First-principles data

We ran HSE06 on Pb2Cd2SnS5 (I4mm) ((110) in-plane biaxial strain of -0.5%) and found that its a is 4.091 Å, its unit cell dimension c is 28.65 Å, its mass per unit volume is 6.362 g cm⁻³, its mean NN distance is 2.664 Å, its minimum distance from Sn to its nearest neighbors is 2.616 Å and its first-shell Sn bond distance (max.) is 3.495 Å.
We ran r2SCAN on Si3C2Ge (Cm) ((001) in-plane biaxial strain of +1.5%) and found that its electronic density of states near the Fermi level (within about 0.4 eV) is 0.123 states/eV per atom.
We ran HSE06+D3(BJ) on C10H6F6N2O2 (P-1) and found that its calculated band-gap energy is 4.30 eV.
We ran vdW-DF3-opt2 on Y3Sc3RhPbSi (P-6) (biaxially strained by -3.6% in the (0001) plane, cell otherwise fixed) and found that its energy relative to the unstrained structure is 35.41 meV atom⁻¹ and its average in-plane stress (σ_xx + σ_yy)/2 (tensile > 0) is -7.133 GPa.
We ran r2SCAN on CuTa2W5 (Pm) and found that its formation energy per atom is 0.12 eV atom⁻¹.
When K4Pt2Te3Se (Cm) ((100) in-plane biaxial strain of +1.6%) is calculated with r2SCAN, the a is 8.728 Å, the unit-cell parameter b is 10.35 Å, the unit cell dimension c is 7.985 Å, the mass per unit volume is 5.235 g cm⁻³, the mean NN distance is 2.943 Å and the minimum distance from Pt to its nearest neighbors is 2.537 Å.
When Mg5Hg2Se7 (R3m) is calculated with PET-OMat-S (machine-learned potential) (remark: without LO-TO splitting), the highest-frequency Γ mode without LO–TO splitting is 304 1/cm.
We ran RPA@r2SCAN on MoNb9 (P4/mmm) and found that its formation energy per atom is -0.03 eV atom⁻¹.
When InC4O2F2 (P-1) is calculated with HSE06, the calculated lowest direct bandgap is 1.948 eV.
We ran HSE06 on Ca2CdPBi (Cmc21) and found that its a is 4.429 Å, its unit-cell parameter b is 17.55 Å, its unit cell dimension c is 7.003 Å, its mass per unit volume is 5.279 g cm⁻³, its mean NN distance is 2.870 Å and its minimum distance from Cd to its nearest neighbors is 2.681 Å.
When C2H8N6NiS2 (P21/c) is calculated with r2SCAN+rVV10, the a is 9.280 Å, the unit-cell parameter b is 6.822 Å, the unit cell dimension c is 5.875 Å, the mass per unit volume is 2.150 g cm⁻³, the mean NN distance is 1.205 Å and the β (conventional cell) is 97.07 degrees. Experiment gives C2H8N6NiS2 (P21/c) a = 9.381, c = 6.057 Å (293 K, X-ray diffraction, on the paper's own axes).
When Fe5Ga (P4/mmm) is calculated with PET-OMat-S (machine-learned potential), the formation energy per atom is -0.03 eV atom⁻¹.
When PtLi5 (C2/m) (with the lattice vectors of PtAu5) is calculated with PBEsol, the electronic density of states near the Fermi level (within about 0.2 eV) is 0.405 states/eV per atom.
We ran r2SCAN+D3(BJ) on WSSe (P-6m2) (+0.5% biaxial strain in the (0001) plane) and found that its cell volume per atom is 19.4 Å3/atom.
When LaCo2GeSb (P4/nmm) is calculated with PET-OMat-S (machine-learned potential), the cell volume per atom is 18.6 Å3/atom.
We ran r2SCAN on Fe3Co3Pt2Ni2 (Pm) and found that its electronic density of states near the Fermi level (within about 0.2 eV) is 0.616 states/eV per atom, its spin polarization around the Fermi energy is -61.37 % and its largest atomic spin magnetic moment is 3.023 Bohr magnetons.
When BaLaFeBiO6 (Cm) is calculated with PBEsol, the magnetic moment per atom is 0.40 μB/atom.
When Mo2TiCrN4 (Imma) is calculated with SevenNet-l3i5 (machine-learned potential), the formation energy per atom is -0.60 eV atom⁻¹.
We ran r2SCAN on CdSn4Se5 (I4/m) and found that its lowest zone-center optical phonon frequency (negative if imaginary) is -44.14 1/cm.
When Pt5CuP (P4/mmm) is calculated with LDA, the electronic density of states near the Fermi level (within about 0.2 eV) is 0.736 states/eV per atom.
When TaP (tantalum phosphide) (Cmcm) ((001) in-plane biaxial strain of +2%) is calculated with SCAN, the electronic density of states near the Fermi level (within about 0.2 eV) is 0.352 states/eV per atom, the average electron speed at the Fermi level is 5.640 10⁵ m/s, the energy relative to the unstrained structure is 4.594 meV atom⁻¹ and the average in-plane stress (σ_xx + σ_yy)/2 (tensile > 0) is 2.656 GPa.
When Fe2NiPb (P4/mmm) is calculated with PBEsol, the electronic density of states near the Fermi level (within about 0.2 eV) is 0.737 states/eV per atom, the average electron speed at the Fermi level is 2.827 10⁵ m/s, the spin polarization around the Fermi energy is -25.44 %, the Hill-averaged shear modulus G_H is 46.08 GPa, the VRH Young's modulus is 125.3 GPa and the elastic stiffness constant C11 is 192.9 GPa.
When ZrPdAg (I4mm) is calculated with r2SCAN, the a is 3.508 Å, the unit cell dimension c is 8.767 Å, the mass per unit volume is 9.404 g cm⁻³ and the mean NN distance is 2.831 Å.
We ran r2SCAN on kesterite copper zinc germanium sulfide (I-4) and found that its hole effective mass (harmonic mean over directions) is 0.472 m₀, its Hill-averaged shear modulus G_H is 37.65 GPa, its VRH Young's modulus is 98.09 GPa, its elastic stiffness constant C11 is 113.5 GPa and its elastic stiffness constant C12 is 66.42 GPa.